DFT results

When S$_2$Se$_2$SnZr (space group #12) is calculated with DFT (LDA), the volume is 22.9 Å³ per atom.

When ordered Mg$_{0.25}$Zn$_{0.75}$Se (space group #115) is calculated with PBEsol+U, the volume is 23.3 Å³ per atom.

We ran PET-OMat-S (machine-learned potential) on SiO$_2$ (silicon dioxide) (space group #182) (-2.4% uniaxial strain along [0001]) and found that its volume is 16.1 Å³ per atom. In the lab, unstrained SiO2 (P3221) shows a volume of 12.55 Å³/atom (diffraction).

When B$_2$Co$_3$Ta (space group #191) is calculated with DFT-r2SCAN, the volume is 9.7 Å³ per atom.